Calculated properties

LDA gives Mg2CdHg2Te5 (I-4m2) (-1.5% biaxial strain in the (110) plane) a mean electron effective mass of 0.06 electron masses.

vdW-DF-cx predicts that bismuth monoiodide (BiI) (F-43m, #216) (remark: doubtful: it includes the strain energy of another functional's geometry) has an energy relative to the C2/m (form 1) structure of 927.3 meV/atom.

PBE gives SnSi3CGe3 (Cm, #8) a lattice constant a of 7.745 Å, a lattice constant b of 7.679 Å, a lattice constant c of 6.550 Å, a density of 4.514 g/cm³, a mean distance to the nearest neighbour of 2.159 Å and a β of the conventional cell of 125.2 °.

When WP (Pnma) is measured, the volume is 14.39 Å³/atom (diffraction). SCAN predicts that tungsten phosphide (WP) (P-6m2, #187) has a volume of 14.3 Å³ per atom.

LDA gives Ga2In2As3F3 (R3, #146) (fixed In2Ga2P3F3 cell) a density of states within about 0.2 eV of the Fermi level of 0.213 states/eV per atom.

PBE predicts that La2Ni2Ga3Al (Amm2) (+1.5% biaxial strain in the (010) plane) has a volume of 20.8 Å³ per atom.

LDA predicts that SnMnH3 (Cmcm, #63) (remark: doubtful: it relaxed to a cell whose proportions differ from the given one's by over 8%) has a volume of 8.9 Å³ per atom.

LDA predicts that ReWS2Te2 (P-6m2, #187) has a density of states within about 0.2 eV of the Fermi level of 0.319 states/eV per atom.

PBE0 gives titanium orthosilicate (TiSiO4) (P2_1, #4) (fixed GeSiO4 cell) a calculated smallest direct gap of 6.444 eV.

r2SCAN gives Sr3ZrTi2O9 (Cmmm) (-2.25% biaxial strain in the (001) plane, other dimensions held) (remark: doubtful) a hole mass (harmonic mean over directions) of 1.240 m_e.

In the lab, TiTe2 (P-3m1) shows a formation enthalpy of -50.9 kcal/mol. PET-OMat-S (machine-learned potential) gives TiTe2 (R3m) (remark: doubtful: it includes the strain energy of another functional's geometry) a formation energy of -0.59 eV per atom.

WC gives HfGeO4 (R-3m) a hole mass (harmonic mean over directions) of 0.963 m_e.

PBE predicts that skutterudite Os4LaSb12 (P = 8 GPa) has a volume of 23.0 Å³ per atom.

PET-OMat-S+D3(BJ) (machine-learned potential) gives Ga5InP3As3 (P3m1, #156) a formation energy of -0.30 eV per atom.

rev-vdW-DF2 gives PtCrSTe (R3m) a density of 7.667 g/cm³, a mean distance to the nearest neighbour of 2.353 Å, a lattice constant a of 3.980 Å, a lattice constant c of 19.27 Å and a mean distance from the Cr site to its 7 nearest neighbours of 2.624 Å.

PBE+U gives Y4V3SnO14 (R-3m) a formation energy of -3.19 eV per atom.

PBEsol gives Al2Zn2O5 (P6_3/mmc, #194) (P = 12 GPa) a lattice constant a of 3.025 Å, a lattice constant c of 21.92 Å, a density of 5.059 g/cm³, a mean distance to the nearest neighbour of 1.878 Å, a shortest distance from O to its first shell of neighbours of 1.747 Å and a longest distance from O to its first shell of neighbours of 1.966 Å.

Experimentally, unstrained ZnTe (F-43m) has a band gap of 2.39 eV (2 K). HSE06 predicts that ZnTe (F-43m) (-0.75% biaxial strain in the (001) plane) has a calculated band gap of 1.99 eV.

MACE-MPA-0+D3(BJ) (machine-learned potential) gives a sheet of tungsten disulphide (WS2) (uniaxially strained in-plane by +2%, normal to a shortest lattice vector, remaining dimensions unchanged) an energy relative to the unstrained cell of 5.365 meV/atom and a uniaxial stress, positive in tension of 2.908 N/m.

PBEsol gives antiferrodistortive STO (-1% axial strain in the [001] direction) a lowest optical phonon at the zone centre (negative if imaginary) of -90.18 cm⁻¹.

PBEsol+D3(BJ) predicts that InBAs2 (P-4m2) (+4.5% biaxial strain in the (001) plane, other dimensions held) has a density of states within about 0.2 eV of the Fermi level of 0.044 states/eV per atom, an energy relative to the unstrained cell of 39.92 meV/atom and a mean in-plane stress, positive in tension of 6.817 GPa.

PET-OMat-S (machine-learned potential) predicts that Ag2BaO2 (I4_1/amd, #141) (+0.5% (110) biaxial strain) has an energy relative to the unstrained cell of 0.324 meV/atom and a mean in-plane stress, positive in tension of 0.531 GPa.

PBE gives a sheet of gallium(II) telluride (GaTe) (fixed GaSe cell) an electron affinity of 3.69 eV.

EAM (force field) gives Ag3Pd (I4/mmm, #139) (-1.5% axial strain in the [001] direction) an energy relative to the unstrained cell of 0.625 meV/atom and a uniaxial stress, positive in tension of -0.807 GPa.